First-principles data

[PBEsol] RbBrF2 (#166), (0001)-plane biaxial strain: -0.75% (remark: without LO-TO splitting): highest-frequency Γ mode without LO–TO splitting = 457 1/cm
[PET-OMat-S (machine-learned potential)] Ti2V4CN5 (P3m1) (remark: without LO-TO splitting): highest-frequency Γ mode without LO–TO splitting = 731 1/cm
[r²SCAN] scheelite-type BaWO4 (I41/a) (remark: without LO-TO splitting): highest-frequency Γ mode without LO–TO splitting = 938 1/cm [observed: highest zone-centre phonon 926 cm⁻¹ (scheelite, single crystal, 300 K, Raman scattering)]
[r²SCAN] zinc-blende boron nitride, ε_[001] = +1.2%, uniaxial (remark: without LO-TO splitting): highest-frequency Γ mode without LO–TO splitting = 1036 1/cm [observed: unstrained BN (F-43m): highest zone-centre phonon 1054 cm⁻¹]